[HSE06] tetragonal zirconium silver silicide Zr2AgSi [P4/mmm, No. 123]: lowest optical phonon at the zone centre (negative if imaginary) = 91.12 cm⁻¹
[r2SCAN] hcp cadmium: lowest optical phonon at the zone centre (negative if imaginary) = 36.01 cm⁻¹, resistivity from phonons at 300 K (in the basal plane) = 11.43 μΩ cm, resistivity from phonons at 300 K (along c) = 19.20 μΩ cm, electron-phonon coupling constant λ = 0.798, electrons' mean free path at 300 K = 10.01 nm [observed: resistivity 6.8 μΩ cm (in the basal plane, 298 K), resistivity 7.79 μΩ cm (hexagonal, single crystal, along c, 273 K), electron–phonon coupling constant 0.38 (by McMillan's formula, inverted McMillan formula from Tc and the Debye temperature)]
[PBEsol] zircon-type lutetium phosphate, +3% uniaxial strain parallel to [001]: lowest optical phonon at the zone centre (negative if imaginary) = 122.1 cm⁻¹, mean lattice thermal conductivity at 300 K = 10.75 W/(m K), lattice thermal conductivity across the c axis at 300 K = 10.39 W/(m K), lattice thermal conductivity along the c axis at 300 K = 11.47 W/(m K), mean lattice thermal conductivity at 300 K with a single isotope of each element = 10.77 W/(m K) [observed: unstrained LuPO4 (I41/amd): thermal conductivity 11.97 W/(m K) (polycrystal, 98% dense, 293 K, from thermal diffusivity and specific heat)]
[HSE06] ScTiP2 [R-3m], at 15 GPa: lowest optical phonon at the zone centre (negative if imaginary) = 249.6 cm⁻¹
[PET-OMat-S (machine-learned potential)] monoclinic cesium scandium indium telluride Cs2ScInTe4 [C2, No. 5]: lowest optical phonon at the zone centre (negative if imaginary) = 17.40 cm⁻¹
[LDA] tetragonal CdSiBi2 [I-42d, No. 122], uniaxially strained by +2% along [100], zero transverse strain: lowest optical phonon at the zone centre (negative if imaginary) = 20.69 cm⁻¹
[HSE06] tetragonal intermetallic Ti4IrZn [P4/mmm, No. 123]: lowest optical phonon at the zone centre (negative if imaginary) = 115.0 cm⁻¹
[PBEsol] hexagonal ordered Ta0.2Nb0.8N [P-6m2, No. 187]: lowest optical phonon at the zone centre (negative if imaginary) = 103.2 cm⁻¹
[HSE06] rhombohedral vanadium palladium carbide V2Pd2C [R-3m, No. 166]: lowest optical phonon at the zone centre (negative if imaginary) = 72.44 cm⁻¹
[HSE06] rhombohedral yttrium scandium aluminum nitride YSc2AlN4 [R-3m, No. 166], at 9 GPa: lowest optical phonon at the zone centre (negative if imaginary) = 149.1 cm⁻¹
[HSE06] Ni2AuZn [Cmmm]: lowest optical phonon at the zone centre (negative if imaginary) = 50.26 cm⁻¹
[PET-OMat-S (machine-learned potential)] orthorhombic ordered Mn2In0.5Al0.5 [Cmmm, No. 65]: lowest optical phonon at the zone centre (negative if imaginary) = 148.2 cm⁻¹
[HSE06] TiPdZnAl [F-43m]: lowest optical phonon at the zone centre (negative if imaginary) = 118.2 cm⁻¹
[r2SCAN] CuO [F-43m], +2.4% uniaxial strain along [110], other dimensions held: lowest optical phonon at the zone centre (negative if imaginary) = 293.5 cm⁻¹
[PBEsol] tetragonal YCuOTe [P4/nmm, No. 129]: lowest optical phonon at the zone centre (negative if imaginary) = 57.99 cm⁻¹, mean electronic relative permittivity = 9.213, long-wavelength refractive index (mean over directions) = 3.035
[HSE06] Li4Cl3Br [Pm-3m], +1.2% biaxial strain in the (001) plane: lowest optical phonon at the zone centre (negative if imaginary) = 68.43 cm⁻¹
[PBEsol] trigonal rubidium hafnium chloride [P-3m1, No. 164], in the Rb2TiCl6 lattice: lowest optical phonon at the zone centre (negative if imaginary) = 38.40 cm⁻¹, mean electronic relative permittivity = 3.211, long-wavelength refractive index (mean over directions) = 1.792, birefringence (extraordinary less ordinary index) = -0.031
[HSE06] CuAuSn [I4/mmm], +1.5% biaxial strain in the (001) plane, other dimensions held: lowest optical phonon at the zone centre (negative if imaginary) = 36.79 cm⁻¹
[HSE06+D3(BJ)] rhombohedral rubidium hexachlorozirconate [R-3, No. 148], biaxially strained by +1.2% in the (11-20) plane: lowest optical phonon at the zone centre (negative if imaginary) = 12.68 cm⁻¹
[MACE-MPA-0 (machine-learned potential)] orthorhombic intermetallic Au6LiAg [Cmmm, No. 65], +1.5% uniaxial strain parallel to [010]: lowest optical phonon at the zone centre (negative if imaginary) = 45.45 cm⁻¹
[LDA] WC-type zirconium monotelluride: lowest optical phonon at the zone centre (negative if imaginary) = 210.3 cm⁻¹
[MACE-MPA-0 (machine-learned potential)] tetragonal B7N5P2 [I-4m2, No. 119] (remark: doubtful: it relaxed to a cell whose proportions differ from the given one's by over 8%): lowest optical phonon at the zone centre (negative if imaginary) = 165.2 cm⁻¹
[PBEsol] monoclinic AuAsO2 [P21/m, No. 11]: lowest optical phonon at the zone centre (negative if imaginary) = 46.46 cm⁻¹, mean electronic relative permittivity = 8.205, long-wavelength refractive index (mean over directions) = 2.865
[LDA] monoclinic ordered CdPbSe0.5S1.5 [C2, No. 5]: lowest optical phonon at the zone centre (negative if imaginary) = 61.82 cm⁻¹